We ran DFT (PBEsol) on ZrCl2 (space group Fm-3m) and found that its calculated band gap is 0.00 eV.
When rock salt SrS (space group Fm-3m) (at p = 8 GPa) is calculated with GW (G0W0 from LDA), the calculated band gap is 3.71 eV. Experimentally, SrS (Fm-3m) at ambient pressure has a band gap of 4.1 eV.
When HfNiGe (space group F-43m) ((001)-plane biaxial strain: -1.2%) is calculated with LDA (VWN), the calculated band gap is 0.58 eV.
When hexagonal La2O2S (at p = 6 GPa) is calculated with PBEsol+D3, the calculated band gap is 3.06 eV.
When CaSeO4 (space group I4_1/a) (keeping the CaMoO4 lattice) is calculated with DFT (PBEsol), the calculated band gap is 3.30 eV.
We ran RPBE on RuTi (space group Pm-3m) (keeping the RuAl lattice) and found that its calculated band gap is 0.00 eV. Experiment gives unstrained RuTi (B2, Pm-3m) a band gap of 0 eV (a metal, no gap).
We ran r2SCAN meta-GGA on SiGe (space group Imm2) and found that its calculated band gap is 0.21 eV. Measurements on Si0.5Ge0.5 (alloy, amorphous) find an optical gap of 1.43 eV (film, hydrogenated a-Si,Ge:H, about 50 at.% Ge, magnetron sputtered, Tauc plot).
We ran GW (G0W0 from PBE) on hexagonal Na3Sb (remark: doubtful: differences from other cells or methods may come from unequal k-meshes, smearings or other settings) and found that its calculated band gap is 1.04 eV. Experimentally, it has a band gap of 1.1 eV (α).
When NbMo3 (space group P4/mmm) is calculated with vdW-DF2, the calculated band gap is 0.00 eV.
We ran GW (G0W0 from PBEsol) on zinc blende BN (at p = 12 GPa) and found that its calculated band gap is 6.10 eV. When BN (β, F-43m) at ambient pressure is measured, the band gap is 6.27 eV (indirect).
We ran rSCAN on ZrSiC2 (space group P3m1) (under uniaxial strain of +2.4% in the [11-20] direction) and found that its calculated band gap is 1.19 eV.
When NiAl (space group R-3m) is calculated with r2SCAN meta-GGA, the calculated band gap is 0.00 eV. In the lab, NiAl (CsCl structure, Pm-3m) shows a band gap of 0 eV (metallic, no gap).